Simulation summary

compound	space group	system	functional	remark	result	measured
orthorhombic AlBNSb	Pmm2, orthorhombic	-	PBEsol	-	formation energy from the elements -0.06 eV per atom	-
hexagonal VWC2 (vanadium tungsten carbide)	P-6m2, hexagonal	+2.25% shear deformation between [1-100] and [0001]	PBEsol	-	theoretical energy band gap 0.00 eV	-
trigonal Zn3Hg3S5Se	P3m1, trigonal	(0001) biaxial strain, ε = -1%	PBEsol	-	V/N 22.4 Å^3/atom	-
CrPSe4	-	freestanding sheet, biaxial strain ε_∥ = +6%	MS2	-	magnetization M 0.50 μ_B/atom	-
Pb2SnTiO6	P4mm	-3% biaxial strain in the (001) plane	PBE	-	ε_⊥ (normal to the (001) plane) 13.37 %	-
cubic magnesium germanide	-	-	PBE	-	G_VRH 41.90 GPa; aggregate Young's modulus Y (VRH) 98.28 GPa; C11 107.0 GPa; C12 21.54 GPa; C44 41.36 GPa	shear modulus 46.8 GPa (Voigt average from measured stiffnesses), C11 117.9 GPa (sound velocities), C12 23 GPa (single crystal, 298 K, adiabatic), C44 46.5 GPa (sound velocities)
orthorhombic VAlO3 (vanadium aluminum oxide)	Pnma, orthorhombic	-	PBEsol	-	magnetization M 0.40 μ_B/atom	-
CsCl-type SiRu	Pm-3m	+0.8% biaxial strain in the (001) plane	AM05	doubtful	density of states within about 0.2 eV of the Fermi energy 0.117 states/eV per atom	-
tetragonal Sr5Mn2BiO10 (strontium manganese bismuth oxide)	I4/mmm, tetragonal	-	PBE+U	-	formation energy from the elements -2.61 eV per atom	-
CaSnO3	Amm2	-	rigid-ion Morse (force field)	-	E − E(Pm-3m) -0.18 meV atom⁻¹	-
monoclinic Ga5AlAs6 (gallium aluminum arsenide)	Pm, monoclinic	-	GFN1-xTB (tight binding)	without LO-TO splitting	highest-frequency Γ mode without LO–TO splitting 322 cm^-1	-
CoPt2Cu	Pmmm	-	MACE-MPA-0 (machine-learned potential)	-	wavenumber of the lowest-lying optical phonon at the Brillouin zone centre (negative if imaginary) 81.86 cm^-1	-
cubic Sr2HfSnO6 (strontium hafnium tin oxide)	Fm-3m, cubic	at the lattice parameters of Sr2HfGeO6	r2SCAN	doubtful	harmonic average of the effective mass of holes over crystal directions 1.138 m_0	-
cubic La3YN (lanthanum yttrium nitride)	Pm-3m, cubic	-	PBE	without LO-TO splitting	highest-frequency Γ mode without LO–TO splitting 209 cm^-1	-
trigonal Nb2VCN2	P3m1, trigonal	-	PBEsol	-	formation energy from the elements -0.98 eV per atom	-
vacancy-ordered double perovskite cesium hexachlorostannate	-	-	PBEsol	-	lattice constant a 10.34 Å; theoretical density 3.586 g/cc; average distance from each atom to its closest neighbor 2.719 Å; shortest Sn–neighbor distance in the first coordination shell 2.451 Å; longest Sn–neighbour distance in the first coordination sphere 2.451 Å	a = 10.372 Å (cubic vacancy-ordered perovskite, powder XRD)
Ge3Si5	Cmm2	at 6 GPa	PBE	-	V/N 20.3 Å^3/atom	-
tetragonal ZnSn3O4 (zinc tin oxide)	P4mm, tetragonal	-	PBE+D3(BJ)+U	-	V/N 17.0 Å^3/atom	-
hexagonal ScTlS2 (scandium thallium sulfide)	P63/mmc, hexagonal	+2% biaxial strain parallel to (10-10), zero out-of-plane strain	PBEsol	-	static dielectric constant 35.1	-
Hg2WO4 (mercurous tungstate)	-	freestanding sheet	HSE06@PBE	-	E_vac − E_VBM 7.24 eV	-
rhombohedral Zn4CdS4Te	R3m, rhombohedral	(0001) biaxial strain, ε = +2%	PBE	-	ε_⊥ (normal to the (0001) plane) -1.204 %	-
trigonal WSnTe4 (tungsten tin telluride)	P3m1, trigonal	at 1.5 GPa	rev-vdW-DF2	-	theoretical energy band gap 0.00 eV	-
ZrGeO4	Cmmm	-	SevenNet-0 (machine-learned potential)	without LO-TO splitting	highest-frequency Γ mode without LO–TO splitting 750 cm^-1	ZrGeO4 (I41/a): highest zone-centre phonon 802 cm⁻¹ (powder, Raman spectroscopy)
trigonal Cd3SeTe2	P3m1, trigonal	at 3 GPa	LDA	-	V/N 29.5 Å^3/atom	-